[GFN1-xTB (tight binding)] hexagonal gallium(III) phosphide, -1.5% isotropic strain within the (10-10) plane: volume = 22.1 Å³/atom; vs experimental value: unstrained GaP (F-43m): volume = 20.24 Å³/atom (diffraction)
[HISS] MgZr3 (I4/mmm) (remark: without LO-TO splitting): top optical phonon = 265 cm-1
[DFT-HSE06] HfNb3CN3 (P3m1): density of states within about 0.2 eV of the Fermi level = 0.347 states/eV per atom
[vdW-DF-cx] LiZn2AlS4 (I-42m) (remark: doubtful: it includes the strain energy of another functional's geometry): energy of formation = -1.14 eV/atom
[DFT-r2SCAN] Fr2NaTl3Cl6 (Amm2): density = 4.776 g/cm³, mean distance to the nearest neighbour = 3.046 Å, lattice constant a = 6.498 Å, lattice constant b = 6.624 Å, lattice constant c = 20.92 Å, mean distance from the Na site to its first shell of neighbours = 2.642 Å
[DFT-r2SCAN] Pt6InSi (P4/mmm): density of states within about 0.2 eV of the Fermi level = 0.493 states/eV per atom
[DFT-r2SCAN] Au5Al (P-62m): density = 16.45 g/cm³, mean distance to the nearest neighbour = 2.836 Å, lattice constant a = 5.032 Å, lattice constant c = 4.658 Å, mean distance from the Au site to its 12 nearest neighbours = 2.892 Å
[PBEsol+DMFT] Sc3Ru2Au (P4/mmm): largest lasting moment of a d shell in the paramagnet = 0.000 μB, largest instantaneous moment of a d shell = 1.423 μB, mass enhancement of the quasiparticles = 1.028
[DFT-r2SCAN] SrHfCu4Al2 (P-6m2), constrained to the CaHfCu4Al2 lattice: resistivity from phonons at 300 K (in the basal plane) = 18.26 μΩ cm, resistivity from phonons at 300 K (along c) = 101.9 μΩ cm, electron-phonon coupling constant λ = 0.306, electrons' mean free path at 300 K = 7.154 nm
[HISS] NiBi2 (C2/m), +2.4% strain applied along the [001] axis: calculated band gap = 0.00 eV
[DFT-HSE06] RbAgTe (P63/mmc): calculated smallest direct gap = 1.282 eV
[r2SCAN+D4] Rb3TeO3F3 (R3): energy of formation = -2.16 eV/atom